DFT results

| Crystal | Symmetry | observed | Method | Remark | Result |
|---|---|---|---|---|---|
| Zr2SnC MAX phase | P63/mmc | - | rev-vdW-DF2 | - | V/N 18 Å3/atom |
| (NH4)6Sb4(SO4)3F12 | P3, trigonal | - | DFT (PBE) | it relaxed far from the starting structure | V/N 11 Å3/atom |
| GdAl2 | Fd-3m | - | r²SCANh | - | V/N 20 Å3/atom |
| zinc-blende BeTe | - | refractive index = 2.65 (at 589 nm) | DFT (PBEsol) | of the electrons alone, at long wavelengths | refractive index (RI) 2.74; Δn 0.000 |
| CsMnBr3 | P63/mmc, hexagonal | - | r²SCAN0 | - | theoretical E_g (direct) 5.99 eV |
| cyclohexasulfur (S) | - | volume = 23.56 Å³/atom (183 K, diffraction) | r²SCAN0 | - | V/N 26 Å3/atom |
| hcp Cd | - | bulk modulus = 46 GPa (hcp, polycrystal, 300 K, isothermal, third-order Birch-Murnaghan fit, high-pressure x-ray diffraction) | r²SCAN+rVV10 | - | compression modulus 55 GPa |
| wurtz-kesterite Li2ZnSnSe4 | - | - | vdW-DF2 | - | ΔH_f -0.9 eV atom⁻¹ |
| LuCo3 | R-3m | - | rev-vdW-DF2 | - | m_spin(Lu) 0.15 μB; m_spin(Co) 1.48 μB |
| melilite-type Sr2CdGe2OS6 | - | a = 9.608 Å (tetragonal) | r²SCAN+D4 | - | unit-cell parameter a 9.621 Å; lattice constant c 6.215 Å |
| Sr2Bi2O5 | Pnma | - | PBE+D3 | - | theoretical bandgap 2.3 eV |
| Hf2SnC MAX phase | - | Young's modulus = 237 GPa (211 MAX phase) | RPBE | - | isotropic shear modulus 81.4 GPa; Young's modulus of a randomly oriented polycrystal 202 GPa; orientation-averaged Poisson's ratio 0.240; elastic modulus C11 230 GPa; elastic modulus C12 56.3 GPa; elastic modulus C13 93.1 GPa |
| AgTe | Pnma, orthorhombic | volume = 25.74 Å³/atom (diffraction) | HSE06 hybrid DFT | - | V/N 27 Å3/atom |
| Tl4PbTe3 | I4/mcm, tetragonal | band gap = 0.19 eV (tetragonal, single crystal, ellipsometry / UV-vis diffuse reflectance) | RPBE | - | theoretical bandgap 0.3 eV |
| SbSeI | Pnma, orthorhombic | - | r²SCAN0 | - | theoretical E_g (direct) 2.93 eV |
| NaV2O4 | C2/c, monoclinic | - | r²SCANh | - | theoretical E_g (direct) 1.16 eV |